1. NbSSe, ultrathin sheet, under an in-plane biaxial strain of +1.5%: DFT (LDA) (remark: doubtful) work function 5.96 eV
2. BaScIr6Si4 (space group P6/mmm): DFT (LDA) (remark: doubtful) density of states within about 0.4 eV of the Fermi level 0.337 states/eV per atom
3. NaPb3 (space group P4/mmm), ε_biax = -0.75% in the (110) plane: WC (remark: doubtful) density of states within about 0.2 eV of the Fermi level 0.525 states/eV per atom, mean Fermi velocity 5.303 10⁵ m/s
4. cubic perovskite CaMoO3 (space group Pm-3m): PBEsol+U volume 12.1 Å³/atom; vs experimental value: CaMoO3 (Pnma): volume = 11.84 Å³/atom (diffraction)
5. ordered Hf0.5Zr0.5S2 (space group P-4m2), in the HfTiS4 lattice: DFT-PBE calculated band gap 0.54 eV
6. In5ScN6 (space group P31m): PET-OMat-S (machine-learned potential) volume 15.8 Å³/atom
7. Ba2ZnMoO6 (space group Fm-3m): DFT-PBEsol mean electron effective mass 1.41 m_e
8. FeIrCdPb (space group P4mm): DFT-PBEsol formation energy 0.50 eV/atom
9. ZnMgSeTe (space group P3m1): RPBE hole mass (harmonic mean over directions) 0.380 m_e
10. In2SbBi (space group P4mm), ε_biax = +1.5% in the (001) plane: PBE+D3(BJ) volume 28.7 Å³/atom
11. MgCu4Sn (space group F-43m), at 16 GPa: RPBE+D3 volume 12.7 Å³/atom
12. MoWO6 (space group P4mm): DFT-PBE calculated band gap 0.18 eV